First-principles data

## wurtzite AlN [P63mc], -3.6% biaxial strain in the (10-10) plane
MEAM (force field) results
mean atomic volume: 10 Å³/atom
experimental value: unstrained AlN (P63mc): volume 10.43 Å³/atom (diffraction)

## cubic NbAlBa2O6 [Fm-3m, no. 225], ε_[111] = +2.4%, uniaxial
PET-OMat-S+D3(BJ) (machine-learned potential) results
mean atomic volume: 13 Å³/atom

## Mg2LaPd2 [I4/mmm]
GGA-PBEsol results
mean atomic volume: 21 Å³/atom

## Ag2PbBr4 [C2/m]
WC results
mean atomic volume: 30 Å³/atom